Computed values

Measurements on InN (Fm-3m) find a bulk modulus of 170 GPa (rocksalt).
Task: estimate the WC result for B1 indium mononitride.
Answer: bulk modulus 174 GPa

Q: What does GGA-PBEsol give for Sc2InAlO6 in R3?
A: The bulk modulus is 190 GPa.

Task: estimate the MACE-MPA-0 (machine-learned potential) result for LaMn2Li3 in P6/mmm (remark: not the ground state).
Answer: bulk modulus 35 GPa

Q: What does GGA-PBEsol give for ordered Ge0.5Si0.5O2 in F-43m?
A: The bulk modulus is 132 GPa.

Q: What does SevenNet-l3i5 (machine-learned potential) give for ordered AgIn0.5Al0.5O2 in P-1 (P-1 order)?
A: The bulk modulus is 127 GPa.

Q: What does GGA-PBEsol give for Mn2OSe in P-4m2?
A: The bulk modulus is 79 GPa.

Task: estimate the GGA-PBE result for NaLiAl2Se4 in P4/mmm (on the lattice of NaLiSc2Se4).
Answer: bulk modulus 39 GPa

Q: What does SevenNet-0 (machine-learned potential) give for Nb2AsP in Imm2?
A: The bulk modulus is 157 GPa.

Q: What does r2SCAN meta-GGA give for Ca2GaSbO6 in P4/mmm (remark: doubtful: the cell is unstable against strain in DFT)?
A: The bulk modulus is 175 GPa.

Q: What does GGA-PBE give for L12 TiZn3 in Pm-3m?
A: The bulk modulus is 100 GPa.

Q: What does PET-MAD-S 1.6 (machine-learned potential) give for WSe3 in Pm-3m?
A: The bulk modulus is 79 GPa.

Q: What does MACE-MPA-0 (machine-learned potential) give for PbHg2ZnTe4 in Aem2?
A: The bulk modulus is 32 GPa.

Task: estimate the PET-OMat-S (machine-learned potential) result for B2 TiRu in Pm-3m.
Answer: bulk modulus 206 GPa

Q: What does PET-OMAD-S (machine-learned potential) give for BeCd3S3Se in R3m?
A: The bulk modulus is 61 GPa.

When Ge (Fd-3m) is measured, the bulk modulus is 74 GPa (ultrasonic transit times to 6 GPa).
Task: estimate the PET-OMAD-S (machine-learned potential) result for diamond-cubic germanium (at 1.5 GPa).
Answer: bulk modulus 71 GPa

Q: What does PET-OMat-S (machine-learned potential) give for CoPt3Si4 in Pm?
A: The bulk modulus is 181 GPa.